[rev-vdW-DF2] TiMo3S4Se4 in Pmm2, +3% equibiaxial strain in (010), other strain components zero (remark: doubtful: the average over energy may be far from the value at the Fermi level itself, and can even change the other way): N(E) within ~0.4 eV of EF = 0.354 states/eV per atom
[PBEsol] SnGeSi4 in C222: volume = 22.6 Å³/atom
[PBE] ruthenium cobalt silicide RuCoSi4 in P4/mmm, at 8 gigapascals: volumetric strain = -4.089 %
[PET-OMAD-S+D3(BJ) (machine-learned potential)] InGa3Se2S2 in P3m1, at 1 gigapascals: volume = 22.1 Å³/atom
[PBEsol] TaOBrI, free-standing 2D crystal: conduction band minimum below the vacuum level = 4.20 eV
[PET-MAD-S 1.6 (machine-learned potential)] sodium copper selenide NaCuSe in P4/nmm, [110] axis strained uniaxially by -1.2%: softest optical mode frequency at q = 0 (negative if unstable) = 65.39 1/cm
[LDA] GaN5O14 in I-4, at 1.5 gigapascals: calculated minimum direct band gap = 1.809 eV
[r2SCAN] intermetallic NbMo2 in P-3m1, biaxially strained by +3.6% in the (0001) plane: strain perpendicular to the (0001) plane = -3.603 %
[PBE] wurtzite InN in P63mc, -2.25% biaxial strain in the (0001) plane, other dimensions held (remark: without LO-TO splitting): ω_max(Γ) = 577 1/cm; vs experiment: InN (F-43m): highest zone-centre phonon = 457 cm⁻¹ (film, Raman scattering)
[PBEsol] Au2ZnGeS4 in I-42m, at 4.5 gigapascals: volume = 19.9 Å³/atom
[GFN1-xTB (tight binding)] cobalt nickel silicide Co3NiSi8 in R-3m, ε = -3% along [1-100], all other strain components zero: E_strained − E_unstrained = 8.868 meV per atom, uniaxial stress (tension positive) = -7.174 GPa
[MACE-MPA-0 (machine-learned potential)] TaNiAl2 in I-4m2, -4.5% uniaxial strain along [001]: volume = 14.5 Å³/atom
[PBE] erbium iron germanide ErFe10Ge2 in P4/nmm: formation energy = -0.14 eV/atom
[PBEsol] indium gallium phosphide In3Ga2P5 in R3m, biaxially strained by -4.5% in the (0001) plane: unit-cell edge length a = 3.849 Å, lattice parameter c = 50.85 Å, density = 4.876 g/cm3, mean nearest-neighbour (NN) spacing = 2.389 Å, shortest In nearest-neighbour distance = 2.456 Å, longest In–X distance (X = first-shell neighbor) = 2.529 Å
[PBE+D3(BJ)] InGa3Se3S in P3m1, biaxially strained by -0.8% in the (0001) plane: E_strained − E_unstrained = 1.224 meV per atom, half-trace of the in-plane stress tensor (compression negative) = -0.834 GPa
[SevenNet-l3i5 (machine-learned potential)] La2YTiO6 in P3m1: softest optical mode frequency at q = 0 (negative if unstable) = -94.52 1/cm
[LDA] Ba2ZrTiO6 in Amm2: unit-cell edge length a = 8.032 Å, unit-cell edge length b = 5.798 Å, lattice parameter c = 5.827 Å, density = 6.238 g/cm3, mean nearest-neighbour (NN) spacing = 2.114 Å, shortest O nearest-neighbour distance = 1.849 Å
[Stillinger-Weber (force field)] Hg5STe4 in R3m: volume = 31.7 Å³/atom
[r2SCAN+D3(BJ)] zincblende cadmium monosulfide: volume = 25.0 Å³/atom; vs experiment: volume = 24.81 Å³/atom (diffraction)
[HSE06@PBE] alpha-lithium aluminium oxide: calculated band gap Eg = 8.32 eV
[PBEsol] 8H-zinc monosulfide: effective mass of electrons = 0.17 m_0; vs experiment: ZnS (hexagonal (C6v)): electron mass = 0.28 m_e (single crystal)
[rigid-ion Morse (force field)] Ba2SrTi3O9 in Cmmm, +3% biaxial strain in the (001) plane, other dimensions held: E_strained − E_unstrained = 23.14 meV per atom, half-trace of the in-plane stress tensor (compression negative) = 9.058 GPa
[PBE] lead mercury telluride PbHgTe2 in R-3m: volume = 32.0 Å³/atom
[SCAN] In3GaTe2Se2, free-standing 2D crystal, uniaxial strain of +2% in the sheet plane, transverse to the shortest primitive vector (remark: doubtful): conduction band minimum below the vacuum level = 4.30 eV
[HSE06@PBE] LaYO3 (lanthanum yttriate) in P-3m1, biaxially strained by +3.6% in the (0001) plane: calculated band gap Eg = 5.25 eV
[SevenNet-0 (machine-learned potential)] lead zirconium tin oxide Pb2ZrSnO6 in R3m: volume = 14.7 Å³/atom
[PBE] Sr2Ag2AsSb in P-6m2 (remark: doubtful): N(E) within ~0.2 eV of EF = 0.027 states/eV per atom
[PBE] indium scandium aluminum oxide InScAl2O6 in P21/c, biaxially strained by -0.5% in the (001) plane (remark: without LO-TO splitting): ω_max(Γ) = 772 1/cm
[SevenNet-0 (machine-learned potential)] intermetallic Ni3Cu5 in P2/m, biaxially strained by -0.75% in the (010) plane: E_strained − E_unstrained = 0.793 meV per atom, half-trace of the in-plane stress tensor (compression negative) = -1.478 GPa
[PBE] titanium iridium oxide TiIrO3 in R3c (remark: doubtful: it includes the strain energy of another functional's geometry): formation energy = -1.58 eV/atom
[rev-vdW-DF2] GeBi2Sb2Te7 in P-3m1, [11-20] axis strained uniaxially by -4.5%: strain averaged over the two transverse directions = 1.491 %
[GW (G0W0@PBE)] 4H-stannic selenide: calculated band gap Eg = 0.62 eV; vs experiment: SnSe2 (1T layered hexagonal (trigonal), P-3m1): band gap = 1.0 eV (optical absorption)